First-principles data

| Formula | Space group | Case | Theory | Remark | Result | expt. |
|---|---|---|---|---|---|---|
| rhombohedral tungsten(IV) sulfide | - | atomically thin sheet, 4-layer | rev-vdW-DF2 | doubtful | valence band maximum below the vacuum level 5.2 eV | WS2 (R3m): ionisation energy = 5.74 eV (film, 1 layer) |
| TaNb₂B₂ | #127 | - | PET-OMat-S (machine-learned potential) | - | enthalpy of formation -0.6 eV atom⁻¹ | - |
| Mg3Cd | P63/mmc | neutral Mg-on-Cd antisite, 24-atom cell, Cd-rich | r2SCAN+D3(BJ) | doubtful: it includes the strain energy of another functional's geometry | formation enthalpy 0.5 eV | - |
| A15 trimolybdenum silicide | - | neutral vacancy on the silicon sublattice, 32 atoms per supercell | LDA | - | electronic density of states near the Fermi level (within about 0.4 eV) 0.492 states/eV per atom | - |
| NaScSTe | R3m | (11-20) surface, 6.0 Å film | HSE06 | - | electron affinity χ 3.2 eV | - |
| Pd | Fm-3m | - | PBE | - | volume per atom 15 Å³ per atom | volume = 14.71 Å³/atom (diffraction) |
| PdPtSi₂ | #26 | - | LDA | - | volume per atom 15 Å³ per atom | - |
| AlSi₂TaO₈ | #119 | - | AM05 | - | theoretical largest spacing between adjacent energy levels near the Fermi level 3.978 eV; theoretical energy gap between occupied and unoccupied states 3.978 eV | - |